When WCr2PtC (P4/mmm) is calculated with r2SCAN meta-GGA, the magnetic moment is 0.0 μB/atom.
When Co5AlCu (I4mm, No. 107) ((001) plane strained biaxially by +1.6%, remaining dimensions unchanged) is calculated with EV93, the magnetic moment is 1.0 μB/atom.
We ran PBEsol+SOC on Ce2Pt4ZnSn3 (P-4m2, No. 115) and found that its magnetic moment is 0.1 μB/atom.
When SrAu2GeS2Se2 (C2) is calculated with HSE06 hybrid DFT (remark: doubtful: the cells may differ in a second way, such as a distortion that only some of them made, so their differences needn't come from the stated change), the calculated band gap is 1.9 eV.
When AlGaV2O8 (Cm, No. 8) is calculated with r2SCAN meta-GGA, the mean distance from the V site to its first shell of neighbours is 1.868 Å.
When Mg2Sc2O5 (P63/mmc, No. 194) ([1-100] axis strained uniaxially by -1.5%) is calculated with r2SCANh, the calculated band gap is 4.3 eV.
We ran MACE-MPA-0 (machine-learned potential) on Zr3Ta3In2 (I4mm) and found that its elastic constant C44 is 69.66 GPa, its Poisson's ratio (Hill average) is 0.328, its longitudinal speed of sound in a polycrystal is 3.966 km/s, its transverse speed of sound in a polycrystal is 2.005 km/s and its elastic Debye temperature is 243.6 K.
When Fe2WCSn (P4/mmm, No. 123) is calculated with DFT (PBEsol), the volume is 13 Å³/atom.
We ran DFT (PBEsol) on Ca2PdAu3In2 (P3m1, No. 156) (+1% (0001) biaxial strain) and found that its calculated band gap is 0.0 eV.
We ran DFT (PBEsol) on CeMnFeGe2 (I-4m2, No. 119) (remark: doubtful) and found that its magnetic moment is 0.6 μB/atom.
When PdCu (R-3m, No. 166) is calculated with BLYP, the volume is 15 Å³/atom. As measured, PdCu (Pm-3m) has a volume of 13.34 Å³/atom (diffraction).
When V5Ni (P63/mmc, No. 194) (with the lattice vectors of Ta5Ni) is calculated with BLYP, the magnetic moment is 0.0 μB/atom.